Simulation summary

Calculations on the (11$\bar{2}$0) Al$_{2}$B$_{2}$P$_{3}$Sb surface (R3m) (3.7 Å film) with DFT-PBEsol yield a calculated smallest direct gap of 0.672 eV.
Calculations on the (11$\bar{2}$0) Ga$_{3}$InN$_{2}$Sb$_{2}$ surface (R3m) (7.6 Å film) with DFT-HSE06 yield a calculated smallest direct gap of 0.519 eV.
With HISS, we obtain for HgSe$_{2}$Sn (R3m) a calculated smallest direct gap of 0.806 eV.
With DFT-r2SCAN, we obtain for a thin (100)-oriented layer of Fr$_{2}$I$_{4}$Sn (about 9 Å thick (on the ordered crystal's own axes), with Cl for the outermost I) a calculated smallest direct gap of 1.489 eV.
Calculations on a 2D form of I$_{2}$S$_{2}$Zr (P$\bar{1}$) (1 layer) with HISS yield a calculated smallest direct gap of 2.785 eV.
With DFT-HSE06, we obtain for the (110) cubic CsK$_{2}$Sb surface (6.0 Å film) a calculated smallest direct gap of 0.563 eV. Experiment gives CsK2Sb (cubic, AlCu2Mn type, Fm-3m) a band gap of 1.0 eV (p-type).
Calculations on La2CoAlO6 (R-3) with PBEsol+SOC yield a calculated smallest direct gap of 0.794 eV.
Calculations on the (11-20) surface of LiAuH2 (R-3m) (11.0 Å film) with DFT-HSE06 yield a calculated smallest direct gap of 1.883 eV.
With HISS, we obtain for the (110) F$_{8}$MgY$_{2}$ surface (C2/m) (11.0 Å film) a calculated smallest direct gap of 9.246 eV.
With DFT-HSE06, we obtain for the (010) AuCl$_{4}$K$_{5}$ surface (C2/m) (8.9 Å film) a calculated smallest direct gap of 3.813 eV.
Calculations on the (010) surface of Li2PbGeS3Se (Cm) (13.8 Å film) with HSE03 yield a calculated smallest direct gap of 2.749 eV.
With DFT-HSE06, we obtain for the (001) AsNaS$_{2}$ surface (C2/c) (8.2 Å film) a calculated smallest direct gap of 1.863 eV. In experiments on bulk AsNaS2 (P21/c), the band gap is 2.23 eV.
With DFT-HSE06, we obtain for the (11$\bar{2}$0) PbSe$_{2}$Sn surface (R$\bar{3}$m) (8.5 Å film) a calculated smallest direct gap of 1.388 eV.
With LAK, we obtain for the (001) surface of SnO2 (Fd-3m) (11.2 Å film) a calculated smallest direct gap of 1.654 eV. Experimentally, SnO2 (P42/mnm) has a band gap of 3.6 eV (n-type).
With mTASK, we obtain for the (001) surface of Ag2SO3 (P21/c) (9.4 Å film) a calculated smallest direct gap of 4.119 eV. In the lab, bulk Ag2SO3 (P21/c) shows an optical gap of 3.31 eV (powder, UV-vis diffuse reflectance).
Calculations on the (001) scheelite-type CsO$_{4}$Tc surface (I4$_{1}$/a) (13.9 Å film) with HSE12s yield a calculated smallest direct gap of 5.395 eV.
Calculations on a 2D form of Br$_{2}$PtSe$_{2}$ (C2/m) (3 layers) with HSE06+D3 yield a calculated smallest direct gap of 1.531 eV.
With rev-vdW-DF2, we obtain for a 2D form of tungstenite (S$_{2}$W) (P6$_{3}$/mmc) (4 layers) a calculated smallest direct gap of 1.826 eV. Experimentally, bulk S2W (P63/mmc) has a smallest direct gap of 1.98 eV (300 K, A exciton transition energy, exciton binding not added).
With DFT-PBEsol, we obtain for AsBiCa$_{2}$Cd (Cmc2$_{1}$) a calculated smallest direct gap of 0.278 eV.
With DFT-HSE06, we obtain for the (010) BrHOSr surface (C2/m) (6.4 Å film) a calculated smallest direct gap of 5.332 eV.
With DFT-r2SCAN, we obtain for the (100) surface of Rb2CdF2Cl2 (I4/mmm) (4.6 Å film) a calculated smallest direct gap of 4.819 eV.
Calculations on CaCl$_{3}$Rb (P4/mbm) with DFT-r2SCAN yield a calculated smallest direct gap of 6.090 eV.
Calculations on the (010) Ba$_{2}$Br$_{2}$HgO$_{2}$ surface (C2/m) (6.4 Å film) with DFT-r2SCAN yield a calculated smallest direct gap of 3.447 eV.
Calculations on the (010) As$_{2}$Ga$_{3}$P surface (Cc) (5.9 Å film) with DFT-HSE06 yield a calculated smallest direct gap of 1.157 eV.
With DFT-HSE06, we obtain for the (010) Ga$_{3}$NP$_{2}$ surface (Imm2) (21.9 Å film) a calculated smallest direct gap of 1.133 eV.
Calculations on the (010) Si surface (C2/m) (7.7 Å film, hydrogen-capped) with HISS yield a calculated smallest direct gap of 3.233 eV. Experiment gives bulk Si (phase not stated) a smallest direct gap of 3.4 eV (4 K).
Calculations on the (11$\bar{2}$0) IORb$_{3}$ surface (P6$_{3}$/mmc) (7.7 Å film) with DFT-HSE06 yield a calculated smallest direct gap of 1.932 eV.
Calculations on the (11-20) surface of Mg2Pb3S3Se2 (R-3m) (6.0 Å film) with DFT-HSE06 yield a calculated smallest direct gap of 0.816 eV.
With GW (G₀W₀@r²SCAN), we obtain for the (010) S$_{2}$Si surface (Pna2$_{1}$) (11.6 Å film) a calculated smallest direct gap of 5.024 eV.
With HISS, we obtain for the (11-20) surface of Y3ScC2Se2 (P3m1) (5.5 Å film) a calculated smallest direct gap of 1.184 eV.
Calculations on the (100) BaBiSbZn surface (I4/mmm) (4.5 Å film) with HISS yield a calculated smallest direct gap of 0.899 eV.
With DFT-HSE06, we obtain for the (100) surface of SrHN (Cmcm) (12.9 Å film) a calculated smallest direct gap of 1.692 eV.